First-principles data

Task: estimate the r2SCAN result for Dy₂CrGeO₈ [#119] (remark: 4f moments left out).
Answer: net magnetization 0.00 Bohr magnetons per atom

Task: estimate the r2SCAN+rVV10 result for Ta₃N₄H [#166].
Answer: net magnetization 0.00 Bohr magnetons per atom

Task: estimate the r2SCAN result for K₇LiSc₈Cl₁₆F₁₆ [#5].
Answer: net magnetization 0.00 Bohr magnetons per atom

Task: estimate the r2SCAN result for Sr₂Mo₂Ni₁₂Ga₃ [#160].
Answer: net magnetization 0.00 Bohr magnetons per atom

Task: estimate the r2SCAN result for Y2Pt2Pb [P4/mbm].
Answer: net magnetization 0.00 Bohr magnetons per atom

Task: estimate the r2SCAN result for LaPoI [#14].
Answer: net magnetization 0.00 Bohr magnetons per atom

Task: estimate the r2SCAN result for Co₂P [#62].
Answer: net magnetization 0.00 Bohr magnetons per atom

Task: estimate the r2SCAN result for La₂Sc₂Ru₃H₂ [#139].
Answer: net magnetization 0.00 Bohr magnetons per atom

Task: estimate the PBE result for CaAuSb [#194].
Answer: net magnetization 0.00 Bohr magnetons per atom

Q: What does r2SCAN give for CsTaO₃ [#57]?
A: The net magnetization is 0.00 Bohr magnetons per atom.

Q: What does r2SCAN give for K2Cu9S6 [Pm]?
A: The net magnetization is 0.00 Bohr magnetons per atom.

Task: estimate the r2SCAN+rVV10 result for ZnNiF₆ [#14].
Answer: net magnetization 0.00 Bohr magnetons per atom

Q: What does r2SCAN give for Rh3PbGe2 [P6/mmm]?
A: The net magnetization is 0.00 Bohr magnetons per atom.

Task: estimate the r2SCAN+rVV10 result for KRaBaPt [#156].
Answer: net magnetization 0.00 Bohr magnetons per atom

Q: What does PBE give for Pt₃Cd [#65]?
A: The net magnetization is 0.00 Bohr magnetons per atom.

Task: estimate the r2SCAN result for PaAsO [P4/nmm].
Answer: net magnetization 0.00 Bohr magnetons per atom

Task: estimate the r2SCAN+rVV10 result for KPd₃Si [#221].
Answer: net magnetization 0.00 Bohr magnetons per atom

Q: What does r2SCAN give for Ti₂W₃CuC₄ [#187]?
A: The net magnetization is 0.00 Bohr magnetons per atom.

Task: estimate the r2SCAN result for RhB [P63/mmc].
Answer: net magnetization 0.00 Bohr magnetons per atom

Q: What does r2SCAN+rVV10 give for Cs₂PbCl₆ [#225]?
A: The net magnetization is 0.00 Bohr magnetons per atom.

Q: What does r2SCAN+rVV10 give for Cs₂Te [#62]?
A: The net magnetization is 0.00 Bohr magnetons per atom.

Task: estimate the r2SCAN+D4 result for ThCO [C2/m].
Answer: net magnetization 0.00 Bohr magnetons per atom

Task: estimate the rev-vdW-DF2 result for La₂GeI₂ [#166].
Answer: net magnetization 0.00 Bohr magnetons per atom

Task: estimate the r2SCAN result for tetragonal TaO(PO₄).
Answer: net magnetization 0.00 Bohr magnetons per atom

Task: estimate the HSE06+D3 result for WTe2 [P63/mmc].
Answer: net magnetization 0.00 Bohr magnetons per atom

Task: estimate the PBE result for CeIr₃ [#221].
Answer: net magnetization 0.00 Bohr magnetons per atom

Q: What does r2SCAN give for epsilon-Bi₂O₃?
A: The net magnetization is 0.00 Bohr magnetons per atom.

Q: What does r2SCAN+rVV10 give for BaCeN2 [P63/mmc]?
A: The net magnetization is 0.00 Bohr magnetons per atom.

Task: estimate the r2SCAN+U result for cubic perovskite SrFeO₃ [#221].
Answer: net magnetization 0.80 Bohr magnetons per atom
In experiments on it, the saturation moment per atom is 0.7 μB (in a saturating field, 4 K, pulsed-field magnetization along [111]).

Task: estimate the r2SCAN result for YCoGe₃ [#107].
Answer: net magnetization 0.00 Bohr magnetons per atom

Q: What does r2SCAN give for Tl3SeBr [Cmc21]?
A: The net magnetization is 0.00 Bohr magnetons per atom.

Q: What does r2SCAN give for NdCuAl₃ [#107] (remark: 4f moments left out)?
A: The net magnetization is 0.00 Bohr magnetons per atom.